According to PET-OMat-S (machine-learned potential), orthorhombic MnCoPdNi in Pmmm has an enthalpy of formation of -0.04 eV per atom.
According to DFT (LDA), a sheet of ZnSiTe3 has an enthalpy of formation of 0.01 eV per atom.
At the MACE-MPA-0 (machine-learned potential) level, tetragonal InNbO4 in P-4m2 shows an enthalpy of formation of -2.20 eV per atom.
In the lab, MgNb2O6 (Pbcn) shows a formation enthalpy of -2.966 eV/atom (powder, DSC heat of reaction of MgO with Nb2O5). According to revPBE, orthorhombic MgNb2O6 in Pbcn (remark: doubtful: it includes the strain energy of another functional's geometry) has an enthalpy of formation of -2.60 eV per atom.
According to DFT (PBEsol), trigonal In2AlP2As in P3m1 (remark: doubtful: it includes the strain energy of another functional's geometry) has an enthalpy of formation of -0.29 eV per atom.
According to MACE-MPA-0 (machine-learned potential), B19 TiAu has an enthalpy of formation of -0.37 eV per atom.
At the DFT (LDA) level, trigonal Zn2PI in P3m1 shows an enthalpy of formation of -0.30 eV per atom.
At the DFT (PBEsol) level, monoclinic In3Al5As8 in Cm shows an enthalpy of formation of -0.33 eV per atom.
According to PET-OMat-S (machine-learned potential), trigonal TaSi4C5 in P3m1 has an enthalpy of formation of -0.10 eV per atom.
According to PET-MAD-S 1.6 (machine-learned potential), orthorhombic CSi3 in Fmm2 has an enthalpy of formation of 0.24 eV per atom.
At the DFT (PBEsol) level, rhombohedral Zn3S2Se in R3 shows an enthalpy of formation of -0.75 eV per atom.
According to DFT (LDA), Cd2SnGeAs4 in I-4 (remark: doubtful: it includes the strain energy of another functional's geometry) has an enthalpy of formation of -0.05 eV per atom.
As measured, Mg3Bi2 (P-3m1) has a formation enthalpy of -155 kJ/mol, or -0.321 eV/atom (La2O3 type (D5_2), 298 K). According to SevenNet-l3i5 (machine-learned potential), trigonal Mg3Bi2 has an enthalpy of formation of -0.19 eV per atom.
Experiment gives NbGe2 (P6222) a formation enthalpy of -20.8 kcal/mol (298 K). At the DFT (PBEsol) level, tetragonal NbGe2 in I4/mmm (starting from the Immm structure) (remark: doubtful: it includes the strain energy of another functional's geometry) shows an enthalpy of formation of -0.36 eV per atom.
At the rev-vdW-DF2 level, monoclinic Pt8GeSi7 in Pm (remark: doubtful: it includes the strain energy of another functional's geometry) shows an enthalpy of formation of -0.59 eV per atom.
According to DFT (r2SCAN), rhombohedral GaScO3 in R3m (remark: doubtful: it includes the strain energy of another functional's geometry) has an enthalpy of formation of -2.68 eV per atom.
According to DFT (PBEsol), Au3Se2 in P4mm has an enthalpy of formation of 0.21 eV per atom.
At the MS2 level, a sheet of InSbSe3 shows an enthalpy of formation of -0.38 eV per atom.
At the r²SCAN+D3(BJ) level, monoclinic Sb4S3Se3 in Pm shows an enthalpy of formation of -0.33 eV per atom.
At the DFT (PBEsol) level, trigonal MgZnSeTe in P3m1 shows an enthalpy of formation of -0.78 eV per atom.
According to DFT (PBE), hexagonal Cr4GaAlC2 in P-6m2 (remark: doubtful: it includes the strain energy of another functional's geometry) has an enthalpy of formation of -0.17 eV per atom.
At the DFT (PBE) level, tetragonal KNi4In2 in I4/mcm shows an enthalpy of formation of 0.02 eV per atom.
According to PET-OMat-S (machine-learned potential), monoclinic Sn3Ge4Te7 in C2/m has an enthalpy of formation of -0.16 eV per atom.
At the DFT (LDA) level, orthorhombic TaOS in Cmmm shows an enthalpy of formation of -2.05 eV per atom.